First-principles data

According to HSE06@PBE, SnPTe3 (P21/c) has a calculated smallest direct gap of 1.080 eV.

At the vdW-DF-cx level, ordered Ba0.5Sr0.5TiO3 (Pmm2) shows a calculated smallest direct gap of 2.130 eV. Experimentally, Ba0.5Sr0.5TiO3 (alloy, Pm-3m) has a smallest direct gap of 3.96 eV (film, optical transmittance).

At the PBE+D3 level, CaFCl (P63/mmc) (uniaxially strained by -0.75% along [1-100]) shows a calculated smallest direct gap of 5.550 eV.

According to HSE06@PBE, SnGeO4 (Cmmm) (+1.5% shear strain between [100] and [001]) has a calculated smallest direct gap of 2.773 eV.

At the HSE06@PBE level, LiInW2O8 (C2/c) (+1.5% shear strain between [100] and [010]) shows a calculated smallest direct gap of 5.013 eV.

At the rev-vdW-DF2 level, 21R-SiC (R3m) shows a calculated smallest direct gap of 3.037 eV. Measurements on SiC (cubic, F-43m) find a smallest direct gap of 6.0 eV (300 K).

At the GW (G0W0 from PBE) level, the calcium sulfide CaS (P63/mmc) shows a calculated smallest direct gap of 4.409 eV. When CaS (Fm-3m) is measured, the smallest direct gap is 5.3 eV.

At the RPBE level, the platinum tin selenide PtSnSe (P213) shows a calculated smallest direct gap of 0.695 eV.

At the PBEsol+D3 level, ordered Ga0.5Al0.5P0.5As0.5 (R3m) shows a calculated smallest direct gap of 1.246 eV.

According to HSE06, K4Cl3Br (R-3m) (+3% biaxial strain in the (0001) plane) has a calculated smallest direct gap of 5.920 eV.

At the HSE06@PBE level, the calcium magnesium rubidium fluoride CaMgRb2F6 (Fm-3m) shows a calculated smallest direct gap of 8.915 eV.

At the optB86b-vdW level, ordered ZrS1.5Se0.5 (Cm) shows a calculated smallest direct gap of 0.421 eV.

At the PBEsol level, the silver indium sulfide AgInS2 (R3m) shows a calculated smallest direct gap of 0.605 eV. Experiment gives AgInS2 (chalcopyrite, I-42d) a band gap of 1.9 eV.

At the rSCAN level, La2ScAlO6 (I4/m) shows a calculated smallest direct gap of 3.941 eV.

At the LDA (VWN) level, LaLuO3 (R-3c) (at 4 GPa) shows a calculated smallest direct gap of 3.814 eV. In experiments on LaLuO3 (perovskite, Pnma) at ambient pressure, the optical gap is 5.6 eV.

At the HSE06@PBE level, the lithium aluminum selenide LiAlSe2 (R-3m) shows a calculated smallest direct gap of 2.937 eV. Experiment gives LiAlSe2 (Pna21) a band gap of 3.6 eV (powder, optical band gap).

According to B3PW91, lonsdaleite (C) (P63/mmc) has a calculated smallest direct gap of 6.868 eV. Experimentally, C (diamond, Fd-3m) has a smallest direct gap of 7.3 eV (Γ25'v to Γ15c).

According to HSE06, ordered GeS0.25Se0.75 (Pm) has a calculated smallest direct gap of 1.573 eV.

According to HSE06, zincblende GaAs has a calculated smallest direct gap of 1.410 eV. Measurements on GaAs (F-43m) find a band gap of 1.42 eV (zincblende, 300 K, spectroscopic ellipsometry).

According to PBEsol, MgGeN2 (P3m1) (-0.75% biaxial strain in the (0001) plane) has a calculated smallest direct gap of 0.210 eV. Measurements on MgGeN2 (Pna21) find a band gap of 4.28 eV (film, optical transmittance).

According to HSE06@PBE, hexagonal Na3Sb (P63/mmc) (+3% uniaxial strain along [1-100], other dimensions held) has a calculated smallest direct gap of 0.946 eV. When Na3Sb (hexagonal, Na3As type, P63/mmc) is measured, the band gap is 1.1 eV (n-type).

According to PBE, GeSi4C5 (R3m) (on the lattice of SnSi4C5) has a calculated smallest direct gap of 3.223 eV.

At the PBE+SOC level, a 2D form of ordered WS1.5Se0.5 shows a calculated smallest direct gap of 1.534 eV.

According to HSE06@PBE, monoclinic AlNbO4 (C2/m) (+3% biaxial strain in the (100) plane) has a calculated smallest direct gap of 5.576 eV.